How well do first-principles methods describe CuSnF6 (P-1)?

Volume: measured: 13.44 Å³/atom (diffraction) | calculated: SevenNet-l3i5 (machine-learned potential) 14.39 Å³/atom; PBE 14.68 Å³/atom; r²SCAN 13.13 Å³/atom; r²SCAN+U 13.05 Å³/atom; optB86b-vdW 13.07 Å³/atom; r²SCAN+rVV10 12.54 Å³/atom; PBEsol 13.58 Å³/atom; HSE06 14.39 Å³/atom; CHGNet 0.3.0 (machine-learned potential) 14.15 Å³/atom